{"compound": "PbGe", "space_group": "P63mc", "method": "PW91", "ΔHf [eV/atom]": 0.28}
{"compound": "MgCd4ZnS6", "space_group": "P3m1", "system": "(10-10) plane strained biaxially by -1.2%", "method": "PET-MAD-S 1.6 (machine-learned potential)", "ΔE vs. the undeformed cell [meV atom⁻¹]": 1.714, "mean in-plane stress (negative in compression) [GPa]": -0.979}
{"compound": "PbZnSiS4", "space_group": "R3m", "method": "optB88-vdW", "density of states within about 0.2 eV of the Fermi energy [states/eV per atom]": 0.292}
{"compound": "TiTaC2", "space_group": "R3m", "method": "LDA", "ΔHf [eV/atom]": -0.11}
{"compound": "gamma-TaNO", "system": "uniaxial strain ∥ [100]: -0.8%", "method": "RPBE", "me* [m_0]": 1.10}
{"compound": "NbW2MoS8", "space_group": "P3m1", "system": "(0001) plane strained biaxially by -1%", "method": "GFN1-xTB (tight binding)", "volume [Å^3/atom]": 16.7}
{"compound": "ZnSc2O4", "space_group": "Fd-3m", "method": "LDA", "remark": "without LO-TO splitting", "ω_max(Γ) [cm^-1]": 640}
{"compound": "Nb3MoSi4", "space_group": "Pm", "method": "GGA-PBE", "volume [Å^3/atom]": 15.3}
{"compound": "Hg2SSe", "space_group": "Cm", "method": "GGA-PBEsol", "remark": "doubtful", "ΔHf [eV/atom]": -0.18}
{"compound": "ZrS2", "system": "2D form, +3% in-plane biaxial strain", "method": "HSE06@PBE", "EA [eV]": 5.43}
{"compound": "Ca4VMn2O10", "space_group": "I4/mmm", "method": "PBE+U", "volume [Å^3/atom]": 11.6}
{"compound": "Sr3HfSn2O9", "space_group": "P4/mmm", "method": "CHGNet 0.3.0 (machine-learned potential)", "G_VRH [GPa]": 72.14, "Young's modulus (Voigt–Reuss–Hill average) [GPa]": 187.8, "C11 [GPa]": 285.9, "C12 [GPa]": 88.76, "C13 [GPa]": 94.51, "C33 [GPa]": 291.0}
{"compound": "MnZnAl4Te8", "space_group": "C2", "method": "GGA-PBEsol", "distance from manganese to the closest atom in its first coordination shell [Å]": 2.673, "first-shell Mn bond distance (max.) [Å]": 2.673}
{"compound": "Au3TaS2Te2", "space_group": "Cmm2", "system": "-2.4% (010) biaxial strain, out-of-plane dimension fixed", "method": "r²SCAN", "hole effective mass mh* harmonically averaged over directions [m_0]": 0.315, "ΔE vs. the undeformed cell [meV atom⁻¹]": 9.393, "mean in-plane stress (negative in compression) [GPa]": -2.369}
{"compound": "CoNiSi4", "space_group": "C2/m", "method": "GGA-PBE", "density of states within about 0.4 eV of the Fermi energy [states/eV per atom]": 0.197}
{"compound": "gamma-Ge3N4", "space_group": "Fd-3m", "system": "(111) plane strained biaxially by +2%", "experiment": "unstrained Ge3N4 (Fd-3m): a = 8.213 Å (powder, X-ray diffraction); unstrained Ge3N4 (γ, spinel, Fd-3m): density = 6.57 g/cm³", "method": "LDA", "lattice parameter along the a axis [Å]": 8.274, "density ρ [g/cc]": 6.427, "mean nearest-neighbor separation [Å]": 1.934, "distance from germanium to the closest atom in its first coordination shell [Å]": 1.889, "first-shell Ge bond distance (max.) [Å]": 2.005, "ε⊥ (normal to the (111) plane) [%]": -0.684}
{"compound": "NaFeNb2O6", "space_group": "P4/mmm", "system": "at 10 GPa", "method": "LDA+U", "density of states within about 0.2 eV of the Fermi energy [states/eV per atom]": 0.364, "spin polarization around the Fermi energy [%]": -43.27, "largest local spin magnetic moment μ_spin [Bohr magnetons]": 3.440}
{"compound": "double perovskite Ba2MgWO6", "system": "uniaxial strain ∥ [001]: -3%", "experiment": "unstrained Ba2MgWO6 (Fm-3m): volume = 13.32 Å³/atom (diffraction)", "method": "MACE-MPA-0 (machine-learned potential)", "volume [Å^3/atom]": 13.8}
{"compound": "CsBr", "space_group": "Pm-3m", "system": "on the lattice of CsI", "method": "GGA-PBE", "me* [m_0]": 0.36}
{"compound": "Sb2GaAlN4", "space_group": "P3m1", "method": "GGA-PBEsol", "density of states within about 0.4 eV of the Fermi energy [states/eV per atom]": 0.228}
{"compound": "WMoSe4", "space_group": "P-6m2", "system": "(0001) plane strained biaxially by +2%", "method": "r2SCAN+D3(BJ)", "hole effective mass mh* harmonically averaged over directions [m_0]": 0.766, "ΔE vs. the undeformed cell [meV atom⁻¹]": 11.79, "mean in-plane stress (negative in compression) [GPa]": 4.471}
{"compound": "Mg2STe", "space_group": "P3m1", "system": "(11-20) plane strained biaxially by +2.4%", "method": "GGA-PBE", "lowest ω_opt(Γ) (< 0 if imaginary) [cm^-1]": 63.72}
{"compound": "RhCu5Al2", "space_group": "R-3m", "method": "PET-OMAD-S (machine-learned potential)", "G_VRH [GPa]": 33.00, "Young's modulus (Voigt–Reuss–Hill average) [GPa]": 92.45, "C11 [GPa]": 261.3, "C12 [GPa]": 123.4, "C13 [GPa]": 83.05, "C33 [GPa]": 298.5}
{"compound": "Li4PCl", "space_group": "R-3m", "system": "(0001) plane strained biaxially by -3%", "method": "GGA-PBEsol", "lowest ω_opt(Γ) (< 0 if imaginary) [cm^-1]": 81.82}